Calculated properties

Within DFT-HSE06, InAlGa2P3Sb (space group Pm) is found to have a CBM effective mass of 0.16 m_e.
Within r²SCAN+D3(BJ)-ATM, a neutral Sc-on-In antisite (site 1 of 3) in YSc2In3N6 (space group P4mm) (48-atom cell, from the pure elements) is found to have a ΔE$_f$ of -4.4 eV.
In the lab, ScVO4 (I41/amd) shows a volume of 11.79 Å³/atom (296 K, diffraction). Within DFT-HSE06, zircon-type ScVO$_4$ (space group I4$_1$/amd) is found to have a cell volume per atom of 12 A^3/atom.
Within DFT-HSE06, a neutral Rh vacancy in Mg2RhAu (space group P4/mmm) (32-atom cell, from the pure elements) (remark: doubtful: it includes the strain energy of another functional's geometry) is found to have a ΔE$_f$ of 1.8 eV.
Within DFT-PBEsol, SrRh$_2$Ga$_2$ (space group I4/mmm) is found to have a cell volume per atom of 19 A^3/atom.
Substitutional magnesium on the indium site (Mg$_{In}$) (site 3 of 5) in Ca$_3$In$_{12}$Sn (space group P4/mmm) (1 in 24) was studied in DFT-r2SCAN, where its lattice parameter a equals 4.675 Å, its lattice parameter c equals 18.99 Å, its average distance from the impurity site to the 12 nearest atoms equals 3.271 Å and its per-atom volume change ΔV/V$_0$ equals -0.426 %.
Within DFT (LDA), neutral oxygen in an interstitial position (O$_{i}$) in TlNiGaF$_6$ (space group P312) (27-atom cell) is found to have a M$_{tot}$ per cell of 6 μB and a maximum site-projected spin moment of 1.656 μB.
Within DFT-PBEsol, neutral antisite palladium on the copper sublattice (Pd$_{Cu}$) in Pd$_5$Au$_2$Cu (space group Pbam) (32-atom cell) is found to have an electronic DOS in a window of about ±0.4 eV centered on the Fermi energy of 1.159 states/eV per atom.